First-principles data

* HeFe$_{2}$F$_{6}$ (Fm$\bar{3}$m, No. 225): HSE06 calculated bandgap 5.57 eV
* RbTlSe$_{2}$ (I4/mcm, No. 140): DD-RSH-CAM with spin-orbit coupling calculated bandgap 2.22 eV
* Gd$_{4}$BiO$_{4}$Cl (Cmmm, No. 65): HSE06 calculated bandgap 2.20 eV
* BiSBr (Pnma): DD-r2SCANH with spin-orbit coupling calculated bandgap 2.36 eV; vs experimental value: band gap 1.88 eV (SbSI type)
* TlF$_{3}$ (Fd$\bar{3}$m, No. 227): HSE06 calculated bandgap 3.50 eV
* In$_{2}$Te$_{3}$ (Cc, No. 9): HSE06 calculated bandgap 1.21 eV; vs experimental value: In2Te3 (F-43m): band gap 1.0 eV (298 K)
* CdAlPS (I2$_{1}$2$_{1}$2$_{1}$, No. 24): r2SCANh calculated bandgap 2.73 eV
* CaMn$_{2}$Ga$_{2}$ (Immm, No. 71): r2SCAN calculated bandgap 0.00 eV
* Pb$_{2}$Hg$_{3}$CrO$_{8}$ (P2$_{1}$/c, No. 14): r2SCAN+rVV10 calculated bandgap 1.94 eV
* primitive tetragonal ErRh4B4: PBE (remark: 4f levels left out) calculated bandgap 0.00 eV; vs experimental value: band gap 0 eV (a metal, no gap)
* rocksalt SrO: HSE06 calculated bandgap 4.79 eV; vs experimental value: band gap 5.7 eV
* K2NaRhF6 (Fm-3m): r2SCAN calculated bandgap 2.65 eV
* LuB$_{2}$C$_{2}$ (I4/mcm, No. 140): r2SCAN calculated bandgap 0.00 eV; vs experimental value: LuB2C2 (phase not stated): band gap 0 eV (a metal, no gap)
* In2ThBr6 (C2/c): HSE06 calculated bandgap 3.51 eV
* RbGeH$_{3}$ (P2$_{1}$/m, No. 11): r2SCAN calculated bandgap 2.71 eV
* BaSrOI$_{2}$ (Ima2, No. 46), start: r²SCAN: GW (G0W0@r2SCAN) calculated bandgap 4.93 eV
* SrLa$_{2}$Al$_{2}$O$_{7}$ (I4/mmm, No. 139): r2SCANh calculated bandgap 3.86 eV
* K$_{2}$NiOsO$_{6}$ (Fm$\bar{3}$m, No. 225): r2SCAN+U calculated bandgap 1.42 eV
* anhydrite (CaSO$_{4}$) (Cmcm, No. 63): HSE06 calculated bandgap 8.09 eV
* I6BrCl (P-1): HSE06 calculated bandgap 1.80 eV
* RbNaCu$_{2}$O$_{4}$ (P$\bar{1}$, No. 2): HSE06 calculated bandgap 2.78 eV
* NaCaP (P$\bar{6}$2m, No. 189): HSE06 calculated bandgap 2.05 eV
* PdCl2 (C2/m): HSE06 calculated bandgap 2.27 eV
* β-GaSe (P63/mmc): GW (G0W0@r2SCAN) calculated bandgap 2.21 eV; vs experimental value: band gap 2.01 eV (295 K, photoluminescence peak)